Computed values

Al1 B1 P2 [P3m1] by PBE+D3 => formation energy from the elements -0.24 eV atom⁻¹
Co1 Fe1 Mn2 [Pmmm] by LDA => formation energy from the elements 0.14 eV atom⁻¹
Cr1 Fe1 Pt2 [P4/mmm] by GGA-PBEsol => formation energy from the elements -0.21 eV atom⁻¹
C1 Ge2 Ta1 Zr2 [P3m1] by PET-OMAD-S (machine-learned potential) => formation energy from the elements 0.13 eV atom⁻¹
Ba3Sc2S6 [I4/mmm] by GGA-PBEsol => formation energy from the elements -2.06 eV atom⁻¹
Ge1 S2 [Pa-3] by PBE+D3(BJ) => formation energy from the elements -0.13 eV atom⁻¹; vs lab value: Ge1 S2 (P21/c): formation enthalpy = -125 kJ/mol (at 298 K, by fluorine bomb calorimetry)
Hf1 Se6 Ti1 Zr1 [P3m1] by GGA-PBEsol => formation energy from the elements -0.97 eV atom⁻¹
Ca1 Mg1 S2 [R-3m] by PW91 => formation energy from the elements -1.83 eV atom⁻¹
Hf2 O8 Ta1 W1 [Cmm2] by r²SCAN => formation energy from the elements -2.96 eV atom⁻¹
Ti2N2ClBr [Pmm2] by PBE+D3(BJ) => formation energy from the elements -1.57 eV atom⁻¹
O3 Pb1 Ti1 [Amm2] by LDA (remark: doubtful: it includes the strain energy of another functional's geometry) => formation energy from the elements -2.58 eV atom⁻¹; vs lab value: O3 Pb1 Ti1 (macedonite, P4mm): formation enthalpy = -1198.7 kJ/mol (298.15 K)
Ge1 N2 O1 Si1 [P21] by GGA-PBE (remark: doubtful: it includes the strain energy of another functional's geometry) => formation energy from the elements -1.07 eV atom⁻¹